Calculated properties

r2SCAN gives Y2MnGa6 (Fm-3m) a volume of 18.4 A^3/atom.
r2SCAN predicts that LaClF<sub>2</sub> (Cmcm) has a volume of 18.6 A^3/atom.
r2SCAN+rVV10 gives Mg<sub>2</sub>SrRb<sub>3</sub>Cl<sub>9</sub> (P-3m1) a volume of 27.7 A^3/atom.
r2SCAN+U predicts that LiBiMnF6 (P-31c) has a volume of 13.4 A^3/atom.
r2SCAN predicts that W<sub>2</sub>CdLi<sub>2</sub>O<sub>8</sub> (P-1) has a volume of 11.3 A^3/atom.
r2SCAN+U predicts that NpMgBa<sub>2</sub>O<sub>6</sub> (Fm-3m) has a volume of 14.6 A^3/atom.
r2SCAN+rVV10 predicts that BeGeSb<sub>2</sub> (I-42d) has a volume of 25.1 A^3/atom.
r2SCAN+rVV10 predicts that Fr2Pd3US6 (Fmmm) has a volume of 26.8 A^3/atom.
r2SCAN+rVV10 gives Fr2PdPo2 (Immm) a volume of 41.7 A^3/atom.
r2SCAN predicts that Sc2Co2Al (Immm) has a volume of 15.9 A^3/atom.
r2SCAN gives Pd<sub>4</sub>MgLaSb<sub>2</sub> (R-3m) a volume of 19.7 A^3/atom.
r2SCAN gives AlRuZr (Pnma) a volume of 17.1 A^3/atom.
r2SCAN+rVV10 predicts that YLaAsSe (R3m) has a volume of 26.4 A^3/atom.
r2SCAN predicts that YAgAu (I4mm) has a volume of 21.0 A^3/atom.
r2SCAN predicts that Ga<sub>4</sub>Zn<sub>3</sub>CuBa<sub>2</sub> (P-4m2) has a volume of 21.6 A^3/atom.
r2SCAN gives ScHgCsF<sub>6</sub> (P312) a volume of 21.0 A^3/atom.
r2SCAN+rVV10 gives Sr4N2ICl (R-3m) a volume of 24.6 A^3/atom.
As measured, In4Au2Ce (Pnma) has a volume of 22.78 Å³/atom (293 K, diffraction). r2SCAN gives In<sub>4</sub>Au<sub>2</sub>Ce (Pnma) a volume of 23.2 A^3/atom.
In experiments on C9H11CdCl2NO6 (P-1), the volume is 11.44 Å³/atom (300 K, diffraction). r2SCAN+rVV10 gives C<sub>9</sub>H<sub>11</sub>CdCl<sub>2</sub>NO<sub>6</sub> (P-1) a volume of 10.6 A^3/atom.
r2SCAN gives IrMg<sub>2</sub>Na<sub>3</sub>O<sub>6</sub> (C2/m) a volume of 10.7 A^3/atom.
r2SCAN+U+rVV10 gives C<sub>12</sub>H<sub>18</sub>Dy<sub>2</sub>N<sub>2</sub>NiO<sub>20</sub> (P-1) a volume of 10.4 A^3/atom.
r2SCAN gives Al<sub>16</sub>Mn<sub>3</sub>Sc<sub>4</sub> (P4/mmm) a volume of 17.0 A^3/atom.
r2SCAN+rVV10 gives C<sub>7</sub>H<sub>14</sub>NNaO<sub>9</sub>P<sub>2</sub> (P-1) a volume of 9.1 A^3/atom.
In experiments on C8H4Cl2S8 (C2/m), the volume is 16.97 Å³/atom (293 K, diffraction). r2SCAN+rVV10 gives C8H4Cl2S8 (C2/m) a volume of 15.4 A^3/atom.